DFT results

| crystal | symmetry | case | observed | theory | theoretical bandgap energy [eV] |
|---|---|---|---|---|---|
| tetragonal Sr3Cu2Sc2O5S2 | No. 139 | geometry: r2SCAN | band gap = 3.3 eV (polycrystal, 295 K, diffuse reflectance) | r²SCANh | 3.0 |
| monoclinic NaSbS2 | No. 15 | - | band gap = 1.73 eV (monoclinic, powder, 300 K, UV-Vis diffuse reflectance) | HSE | 1.7 |
| rhombohedral GaF3 | - | geometry: r2SCAN | band gap = 9.6 eV (rhombohedral) | HISS | 9.1 |
| orthorhombic La3CuO2S3 | No. 62 | geometry: r2SCAN | - | HSE | 1.8 |